At the r2SCAN meta-GGA level, Bi2O2Se [I4/mmm] shows a lattice constant a of 3.896 Å, a lattice constant c of 12.29 Å, a density of 9.414 g/cm³, a mean distance to the nearest neighbour of 2.516 Å and a mean distance from Se to its 20 nearest neighbours of 3.553 Å. Experimentally, Bi2O2Se (I4/mmm) has a = 3.886, c = 12.207 Å (high-resolution X-ray diffraction).

At the PBE+D3(BJ) level, a freestanding sheet of orthorhombic S3 Sb2 [Pnma, No. 62] (3-layer stack) shows an ionization energy of 5.4 eV.

According to PBE+D3(BJ), alpha-SnO [P4/nmm, No. 129] has a density of states within about 0.4 eV of the Fermi level of 0.041 states/eV per atom.

At the mBJ level, tetragonal Ge1 O8 Si1 Sn2 [I-4, No. 82] shows a calculated widest gap near the Fermi level of 2.732 eV and a calculated gap between filled and empty levels of 2.732 eV.

According to DFT (PBEsol), the (11-20) facet of trigonal C1 Ge1 Si1 Ti1 [P3m1, No. 156] (5.4 Å thick layer) has a surface energy of 1.3 J/m2.

According to r2SCAN meta-GGA, the (010) facet of orthorhombic ordered Zr<sub>0.5</sub>Ti<sub>0.5</sub>C [Pmmn, No. 59] (4.5 Å thick layer) (remark: doubtful: it includes the strain energy of another functional's geometry) has a surface energy of 1.7 J/m2.

According to r2SCAN meta-GGA, a Ti atom occupying a Ga lattice site (TiGa) in chalcopyrite AgGaTe<sub>2</sub> (1-in-8 replacement) has a net spin moment of the cell of 0.999 μB and a largest spin moment on one atom of 0.889 μB.

At the MACE-MPA-0 (machine-learned potential) level, a neutral Sc vacancy in Sc2MnSe4 [Fd-3m] (28-atom cell, from the pure elements) shows a defect formation energy of 5.7 eV.

At the DFT (PBE) level, olivine LiMnAsO<sub>4</sub> (remark: not the ground state) shows an energy of formation of -1.6 eV/atom.

At the HSE06+D3(BJ) level, a neutral Sc-on-Al antisite defect (ScAl) in monoclinic ordered Sc<sub>0.75</sub>Al<sub>0.25</sub>N [C2/m, No. 12] (32 atoms per supercell) shows a calculated widest gap near the Fermi level of 1.197 eV and a calculated gap between filled and empty levels of 1.197 eV.

At the EAM (force field) level, cubic Cu [Fm-3m, No. 225] shows a shear modulus (Hill average) of 46.16 GPa, a Young's modulus (Hill average) of 124.7 GPa, an elastic constant C11 of 167.4 GPa, an elastic constant C12 of 124.5 GPa, an elastic constant C44 of 76.58 GPa and a Poisson's ratio (Hill average) of 0.350. Experimentally, it has a shear modulus of 44.1 GPa (fcc, polycrystal, annealed bar), a Young's modulus of 117 GPa (hard temper), a C11 of 170 GPa (fcc, single crystal, 298 K), a C12 of 122 GPa (fcc), a C44 of 75 GPa (cubic, single crystal, 298 K) and a Poisson's ratio of 0.343 (rolled).

At the DFT-LDA level, a Nb atom occupying a Mo lattice site (NbMo) (site 2 of 2) in monoclinic ordered W<sub>0.25</sub>Mo<sub>0.75</sub>S<sub>2</sub> [Cm, No. 8] (1-in-6 replacement) shows a calculated widest gap near the Fermi level of 0.406 eV and a calculated gap between filled and empty levels of 0.000 eV.

According to MACE-MPA-0 (machine-learned potential), a neutral Ge-on-Mg antisite defect (GeMg) (site 1 of 2) in rhombohedral Ge1 Mg2 O6 Ti1 [R3, No. 146] (40-atom supercell, referenced to the pure elements) has a defect formation energy of 4.2 eV.

According to MACE-MPA-0 (machine-learned potential), a neutral C vacancy defect (VC) (next to 1 Mo and 3 Si) in hexagonal C2 Mo1 Si1 [P6<sub>3</sub>mc, No. 186] (32-atom supercell, referenced to the pure elements) has a defect formation energy of 1.7 eV.

According to PET-OMAD-S (machine-learned potential), fcc Ir [Fm-3m, No. 225] has a shear modulus (Hill average) of 260.1 GPa, a Young's modulus (Hill average) of 637.1 GPa, an elastic constant C11 of 675.4 GPa, an elastic constant C12 of 240.9 GPa, an elastic constant C44 of 293.4 GPa and a Poisson's ratio (Hill average) of 0.225. Experimentally, Ir (Fm-3m) has a shear modulus of 209.7 GPa, a Young's modulus of 520 GPa (fcc), a C11 of 580 GPa (single crystal, 300 K), a C12 of 242 GPa (single crystal, 300 K), a C44 of 270 GPa (0 K) and a Poisson's ratio of 0.26.

According to r2SCAN+rVV10, cubic Fe1 Ta3 [Fm-3m, No. 225] has a density of states within about 0.4 eV of the Fermi level of 0.862 states/eV per atom, a spin polarisation near the Fermi level of -18.51 % and a largest spin moment on one atom of 2.212 μB.

According to optB88-vdW, orthorhombic ordered Ta<sub>0.25</sub>Nb<sub>0.75</sub>N [Imm2, No. 44] has a density of states within about 0.4 eV of the Fermi level of 0.194 states/eV per atom.

At the DFT-LDA level, a neutral O interstitial (O<sub>i</sub>) in monoclinic Ge3 S1 Se1 Te1 [Cm, No. 8] (24-atom supercell, referenced to the pure elements) (remark: doubtful: it includes the strain energy of another functional's geometry) shows a defect formation energy of -1.0 eV.

According to RPBE, a neutral Zn vacancy in zinc-blende ZnS [F-43m] (32-atom cell, Zn-rich) (remark: doubtful: it includes the strain energy of another functional's geometry) has a defect formation energy of 3.7 eV.

According to HSE06@PBE, monoclinic GaAlO3 [C2/m] has a calculated band gap of 5.0 eV. As measured, GaAlO3 (alloy, R-3c) has a band gap of 6.45 eV (film, XPS energy-loss onset).

At the rev-vdW-DF2 level, a freestanding sheet of hexagonal Mo1 Se1 Te1 [P6<sub>3</sub>mc, No. 186] (3-layer stack) (remark: doubtful) shows an electron affinity of 3.7 eV.

According to DFT (PBE), a (010) thin film of Mo1 Ta1 W1 (roughly 14 angstroms thick, using the ordered phase's crystallographic axes) has a density of states within about 0.2 eV of the Fermi level of 0.654 states/eV per atom.

According to DFT (PBE), monoclinic Al4 Ni3 [C2/m, No. 12] has a lattice constant a of 11.45 Å, a lattice constant b of 3.884 Å, a lattice constant c of 4.786 Å, a density of 4.650 g/cm³, a mean distance to the nearest neighbour of 2.416 Å and a β of the conventional cell of 107.6 °.

At the r2SCAN+SOC level, the (100) facet of MnP-type IrSi [Pnma, No. 62] (13.9 Å thick layer) (remark: doubtful: it includes the strain energy of another functional's geometry) shows a surface energy of 2.7 J/m2.